## Zn3SeTe2 (#21), (001)-plane biaxial strain: +0.75%
PBE0 results
calculated smallest direct gap: 1.712 eV

## CdTiO3 (#140)
DD-r2SCANH results
calculated smallest direct gap: 3.381 eV
lab value: CdTiO3 (Pnma): band gap 2.8 eV (powder, diffuse reflectance)